Simulation summary

PBEsol gives LaCrGe3 (space group P63/mmc, hexagonal) a density of states within about 0.2 eV of the Fermi level of 0.349 states/eV per atom, a spin polarisation near the Fermi level of -57.49 % and a largest spin moment on one atom of 1.403 μB. In the lab, it shows an ordered moment of 1.25 μB (hexagonal BaNiO3-type, for Cr). r²SCAN+rVV10 gives AgCuAl2 (space group P-6m2, hexagonal) ((10-10) biaxial strain, ε∥ = +3%, ε⊥ = 0) a density of states within about 0.2 eV of the Fermi level of 0.239 states/eV per atom, an energy relative to the unstrained cell of 21.45 meV/atom and a mean in-plane stress, positive in tension of 7.138 GPa. LDA predicts that a nanosheet of Cd4SSeTe2 has a density of states within about 0.2 eV of the Fermi level of 0.202 states/eV per atom. PBEsol predicts that ZrPt2NiGe4 (space group Pm, monoclinic) (+2% [010] uniaxial strain, lateral dimensions fixed) has a density of states within about 0.2 eV of the Fermi level of 0.514 states/eV per atom, an energy relative to the unstrained cell of 3.417 meV/atom and a uniaxial stress, positive in tension of 3.408 GPa.